Calculated properties

| formula | symmetry | system | observed | theory | remark | result |
|---|---|---|---|---|---|---|
| GaSb | - | (110) face, 17.6 Å thin film | electron affinity = 4.06 eV (single crystal, (110) face, photoelectric threshold minus gap) | PBEsol | - | electron affinity 4.2 eV |
| Cu3Zn2 | Immm, No. 71 | (001) face, 13.3 Å thin film | - | PBE | - | nearest-neighbor distance averaged over all atoms 2.563 angstrom; slab thickness between the outermost nuclei 11.77 angstrom; smallest interatomic separation 2.510 angstrom |
| NaMnO2 | P2/c, No. 13 | neutral manganese-site vacancy, 32 atoms/cell | - | PBE | - | average outward displacement of the defect's nearest neighbors 0.171 angstrom; maximum atomic displacement in the host lattice 0.688 angstrom |
| fluorite-type LuH2 | Fm-3m, No. 225 | (110) face, 7.0 Å thin film | bulk LuH2 (Fm-3m): band gap = 0 eV (a metal, no gap) | PBEsol | - | calculated electronic band gap 0.0 eV |
| Nd2AlGaO6 | R-3, No. 148 | - | - | PBEsol | - | mean atomic volume 11 Å³/atom |
| CaMg2Sb2 | P-3m1, No. 164 | (0001) face, 14.9 Å thin film | - | HSE06@PBE | - | calculated electronic band gap 1.8 eV |
| beta-ThNi2P2 | - | (100) face, 6.1 Å thin film | - | PBEsol | - | density of states within about 0.2 eV of the Fermi energy 0.621 states/eV per atom |
| TaIrSi | Pnma, No. 62 | gallium dopant on a silicon site, 25% Ga substitution | - | PBE | - | density of states within about 0.4 eV of the Fermi energy 0.408 states/eV per atom |
| γ-InSe | R3m | - | formation enthalpy = -118 kJ/mol (rhombohedral, 298 K) | rev-vdW-DF2 | doubtful: it includes the strain energy of another functional's geometry | E_f -0.5 eV/atom |
| Mg5Al3 | C2, No. 5 | cadmium dopant on a magnesium site (site 3 of 3), 20% Cd substitution | - | LDA | - | unit-cell parameter a 6.058 angstrom; unit-cell edge length b 8.564 angstrom; unit-cell parameter c 6.560 angstrom; average bond length at the dopant site (12 nearest neighbors) 3.003 angstrom; per-atom volume change ΔV/V_0 -1.137 % |
| half-Heusler MgPtSb | F-43m | (110) surface, 11.2 Å film | - | PBEsol | doubtful: it includes the strain energy of another functional's geometry | γ_surf 1.1 J/m2 |
| Pb5Sn2S4Se3 | C2, No. 5 | - | - | PBEsol | - | calculated electronic gap between occupied and empty levels 0.000 eV |
| rock-salt PbSe | Fm-3m | (001) surface, 18.3 Å film | - | PBE | - | valence band maximum below the vacuum level 4.3 eV |
| Hf2Zr4TiNbO16 | Imm2, No. 44 | - | - | WC | - | maximum local spin moment 0.370 μ_B |
| Al2H3P3O9 | P63/m | - | - | HSE06@PBE | - | calculated max. energy gap near E_F 8.171 eV; calculated electronic gap between occupied and empty levels 8.171 eV |
| Ta2Nb2C3 | R3m, No. 160 | - | - | PET-OMAD-S (machine-learned potential) | - | mean atomic volume 12 Å³/atom |
| stannite Cu2CoSnS4 | - | neutral cobalt-on-copper antisite, 32 atoms/cell | - | PBEsol | - | average outward displacement of the defect's nearest neighbors -0.095 angstrom; maximum atomic displacement in the host lattice 0.113 angstrom |
| Co3O4 | Fd-3m, No. 227 | neutral cobalt-site vacancy (6-fold site), 28-site supercell, μ_O at the O-rich limit | - | AM05 | doubtful: it includes the strain energy of another functional's geometry | defect formation energy -0.6 eV |
| TiTaGeSi3 | C2 | (100) surface, 6.3 Å film | - | PBEsol | - | electron work function 4.4 eV |
| CdHgZnSe3 | Imm2, No. 44 | bismuth dopant on a mercury site, 1 in every 5 substituted | - | PBEsol | - | unit-cell parameter a 4.184 angstrom; unit-cell edge length b 4.205 angstrom; unit-cell parameter c 18.40 angstrom; average bond length at the dopant site (4 nearest neighbors) 2.840 angstrom; per-atom volume change ΔV/V_0 2.222 % |
| ordered GaP0.5As0.5 | Pm, No. 6 | - | GaP0.5As0.5 (alloy, F-43m): band gap = 2.05 eV | HSE06@PBE | - | calculated electronic band gap 1.9 eV |
| CoAgAl2 | P4/mmm, No. 123 | (110) face, 4.0 Å thin film | - | vdW-DF-C09 | - | density of states within about 0.2 eV of the Fermi energy 0.710 states/eV per atom; maximum local spin moment 0.179 μ_B |
| NaLiTaNbO6 | R3, No. 146 | - | - | PBEsol | - | elastic constant C33 228.2 GPa; elastic constant C44 63.05 GPa; frequency of the highest optical mode at Γ in the computed cell 908.4 cm⁻¹; energy relative to the composition-weighted average of NaLiNb2O6 and NaLiTa2O6 in their R3 forms 1.700 meV atom⁻¹; ν_H 0.250; polycrystalline longitudinal sound velocity 5.993 km/s |
| BiSbTe3 | Immm | (100) surface, 6.8 Å film | - | PBE | - | nearest-neighbor distance averaged over all atoms 3.030 angstrom; slab thickness between the outermost nuclei 5.649 angstrom; smallest interatomic separation 2.854 angstrom |